First-principles data

| Crystal | Symmetry | System | Theory | Remark | Result | experiment |
|---|---|---|---|---|---|---|
| tetragonal CsPb2Br5 | - | - | rev-vdW-DF2 | - | G (polycrystalline average) 10.5 GPa; orientation-averaged Young's modulus 26.4 GPa; aggregate Poisson's ratio 0.253; C11 37.1 GPa; C12 21.8 GPa; C13 9.7 GPa | - |
| CaFe4Sb12 | Im-3 | - | DFT (r2SCAN) | in its own antiferromagnetic order | total magnetic moment per atom 0.0 Bohr magnetons per atom | - |
| C15 ZrZn2 | - | - | BLYP | - | ΔEf -0.2 eV/atom | formation enthalpy = -148 kJ/mol (298 K) |
| RuB2-type OsB2 | - | - | DFT (r2SCAN) | - | K0 324 GPa | bulk modulus = 365 GPa (X-ray diffraction under pressure) |
| spinel CdIn2O4 | Fd-3m | on the r2SCAN structure | r²SCANh | - | calculated Eg (direct) 2.42 eV | - |
| Li2In2GeS6 | Cc | on the r2SCAN structure | an optimally tuned hybrid with spin-orbit coupling | - | calculated band gap 3.8 eV | optical gap = 3.45 eV (at an unstated temperature) |
| NdB4 | P4/mbm | - | vdW-DF2 | - | ΔEf -0.5 eV/atom | formation enthalpy = -266 kJ/mol (give or take 0.016, at 298 K) |
| brunogeierite (Fe2GeO4) | - | - | DFT (LDA) | - | mean atomic volume 10 Å^3/atom | volume = 10.63 Å³/atom (diffraction) |
| zinc-blende CdTe | - | - | PBE+D3 | - | K0 40 GPa | bulk modulus = 42.4 GPa (cubic, 298 K) |
| Ta2AlC MAX phase | - | - | DFT-PBE | - | ΔEf -0.5 eV/atom | - |
| Magnéli phase Ti4O7 | - | - | DFT (r2SCAN) | - | spin moment per Ti atom 0.30 Bohr magnetons | - |
| hexagonal P4O10 | R3c | - | revPBE | - | ΔEf -1.8 eV/atom | formation enthalpy = -713.2 kcal/mol (hexagonal (H form), 298 K) |